We ran PBEsol on HfZr₃N₄ (space group #139) and found that its elastic stiffness c33 is 594.4 GPa, its elastic stiffness c44 is 122.8 GPa, its Hill-averaged Poisson ratio is 0.253, its polycrystalline longitudinal elastic wave velocity vl is 7.375 km/s, its S-wave velocity of the polycrystalline material is 4.242 km/s and its Debye temperature derived from elastic moduli is 618.0 K.
We ran PBEsol on rhombohedral perovskite KNbO₃ and found that its elastic stiffness c33 is 240.0 GPa, its elastic stiffness c44 is 37.65 GPa, its Hill-averaged Poisson ratio is 0.335, its polycrystalline longitudinal elastic wave velocity vl is 6.557 km/s, its S-wave velocity of the polycrystalline material is 3.267 km/s and its Debye temperature derived from elastic moduli is 466.1 K.
When rutile GeO₂ (under biaxial strain of +1% in the (001) plane) is calculated with PBEsol, the elastic stiffness c33 is 539.2 GPa, the elastic stiffness c44 is 135.7 GPa, the strain energy is 1.862 meV per atom, the ⟨σ∥⟩ (tension positive) is 3.372 GPa, the Hill-averaged Poisson ratio is 0.244 and the polycrystalline longitudinal elastic wave velocity vl is 7.917 km/s. Measurements on unstrained GeO2 (P42/mnm) find a C33 of 599.4 GPa (single crystal, ultrasonics) and a C44 of 161.5 GPa (single crystal, ultrasonics). Measurements on unstrained GeO2 (rutile, P42/mnm) find a Poisson's ratio of 0.256 (293 K, Hill average of single-crystal elastic constants, ultrasonic pulse) and a longitudinal speed of sound of 8.56 km/s (298 K).
When HfZr2NbN4 (space group P-6m2) is calculated with r2SCAN, the elastic stiffness c33 is 552.4 GPa, the elastic stiffness c44 is 125.6 GPa, the Hill-averaged Poisson ratio is 0.258, the polycrystalline longitudinal elastic wave velocity vl is 7.341 km/s, the S-wave velocity of the polycrystalline material is 4.194 km/s and the Debye temperature derived from elastic moduli is 613.6 K.
When Pd₃Cu₃Sn₂ (space group #187) is calculated with r2SCAN, the elastic stiffness c33 is 242.1 GPa, the elastic stiffness c44 is 48.70 GPa, the Hill-averaged Poisson ratio is 0.357, the polycrystalline longitudinal elastic wave velocity vl is 4.451 km/s, the S-wave velocity of the polycrystalline material is 2.100 km/s and the Debye temperature derived from elastic moduli is 284.2 K.
We ran PBEsol on PbCdSe₂ (space group #166) and found that its elastic stiffness c33 is 86.50 GPa, its elastic stiffness c44 is 30.23 GPa, its Hill-averaged Poisson ratio is 0.325, its polycrystalline longitudinal elastic wave velocity vl is 3.485 km/s, its S-wave velocity of the polycrystalline material is 1.774 km/s and its Debye temperature derived from elastic moduli is 201.7 K.
When GaBP₂ (space group #156) (under biaxial strain of +3% in the (0001) plane) is calculated with PBEsol, the elastic stiffness c33 is 283.2 GPa, the elastic stiffness c44 is 63.80 GPa, the strain energy is 20.49 meV per atom, the ⟨σ∥⟩ (tension positive) is 6.939 GPa, the Hill-averaged Poisson ratio is 0.182 and the polycrystalline longitudinal elastic wave velocity vl is 7.247 km/s.
When CaMg₂N₂ (space group #164) (under biaxial strain of -2.4% in the (0001) plane) is calculated with PBEsol, the elastic stiffness c33 is 176.8 GPa, the elastic stiffness c44 is 95.56 GPa, the strain energy is 12.55 meV per atom, the ⟨σ∥⟩ (tension positive) is -6.605 GPa, the Hill-averaged Poisson ratio is 0.228 and the polycrystalline longitudinal elastic wave velocity vl is 8.664 km/s.